formula & space group & system & method & theoretical energy band gap [eV] & experimental value \\
\hline
ordered Sc$_{0.5}$Ga$_{0.5}$N & P3m1 & at 3 GPa & DFT (PBE) & 2.12 & - \\
ordered GaP$_{0.25}$As$_{0.75}$ & R3m & biaxially strained by +0.5% in the (0001) plane & PBE0 & 1.81 & GaP0.25As0.75 (alloy, F-43m): band gap = 1.72 eV (film, photoluminescence) \\